First-principles data

With mBJ, we obtain for cubic GaAs a direction-averaged hole mass mh (harmonic mean) of 0.175 m_0. As measured, GaAs (F-43m) has a hole mass of 0.5 m_e (averaged).
With rSCAN, we obtain for Be2C in Fm-3m (+1.6% uniaxial deformation along [111]) a theoretical band gap of 1.5 eV.
With DFT (r2SCAN), we obtain for W2BSi in P-6m2 an atomic volume of 13 Å3/atom.
Calculations on NbTiMo2 in Cmmm (constrained to the NbWMo2 lattice) with DFT (PBEsol) yield an electron-phonon coupling constant λ of 0.683 and a mean free path le of conduction electrons at 300 K of 4.852 nm.
With DFT (LDA), we obtain for TiSb2 in I4/mcm (remark: doubtful: it includes the strain energy of another functional's geometry) an E_form of -0.5 eV per atom.
With DFT (PBEsol), we obtain for B2 ScCu in Pm-3m a mass density of 5.425 g cm⁻³, a mean nearest-neighbour distance of 2.784 Å, an a of 3.214 Å and an average distance from the Cu site to its 8 nearest neighbors of 2.784 Å. As measured, ScCu (Pm-3m) has a = 3.256 Å (diffraction).
With rSCAN, we obtain for B3 ZnO (+4.5% biaxial strain parallel to (111), zero out-of-plane strain) a theoretical lowest direct bandgap of 0.929 eV. In the lab, unstrained ZnO (zinc blende, F-43m) shows a band gap of 3.27 eV.
Calculations on fcc Cu with DFT (PBEsol) yield an atomic volume of 11 Å3/atom. Measurements on Cu (Fm-3m) find a volume of 11.49 Å³/atom (180 K, diffraction).
With DFT (PBE), we obtain for Zr2Ni in I4/mcm (at 6 GPa) an atomic volume of 18 Å3/atom. When Zr2Ni (I4/mcm) at ambient pressure is measured, the volume is 18.47 Å³/atom (diffraction).
Calculations on ScInN2 in R3m (+2.25% uniaxial deformation along [11-20]) with DFT (PBE) yield an atomic volume of 15 Å3/atom.
With PET-OMAD-S (machine-learned potential), we obtain for W2Al3 in I4/mmm a B0 of 158 GPa.
With DFT (PBEsol), we obtain for alpha-AlH3 (at 10 GPa) an elastic stiffness constant C13 of 47.94 GPa, an elastic stiffness constant C33 of 177.6 GPa, an elastic stiffness constant C44 of 78.20 GPa, a Poisson's ratio (Voigt–Reuss–Hill average) of 0.181, a longitudinal sound speed in the polycrystalline material of 9.586 km s⁻¹ and a shear sound speed (polycrystalline) of 5.983 km s⁻¹.